Within SevenNet-l3i5 (machine-learned potential), lithium vanadium hydride (Li4VH4) [I4/m] (remark: not the ground state; doubtful: it relaxed to a cell whose proportions differ from the given one's by over 8%) is found to have a volume of 8 Å³/atom.

Within EAM (force field), intermetallic Fe5Co4Ni [P4/mmm] is found to have a volume of 11 Å³/atom.

Within PBE+D3(BJ), InSbTe3 [R3m] (+2% uniaxial strain along [11-20]) is found to have a volume of 31 Å³/atom.

Within rigid-ion Morse (force field), MnNiTi2O6 [R3] (remark: not the ground state) is found to have a volume of 11 Å³/atom.

Within DFT-PBE, indium bismuth antimonide (InBiSb2) [P-4m2] is found to have a volume of 42 Å³/atom.

ordered Al0.4Sc0.6N [C2/m] was studied in MACE-MPA-0 (machine-learned potential), where its volume equals 10 Å³/atom.

Within PET-OMat-S (machine-learned potential), BaAg5 [P6/mmm] is found to have a volume of 24 Å³/atom. As measured, it has a volume of 22.42 Å³/atom (diffraction).

Hg3SSeTe [Imm2] was studied in DFT-PBE, where its volume equals 31 Å³/atom.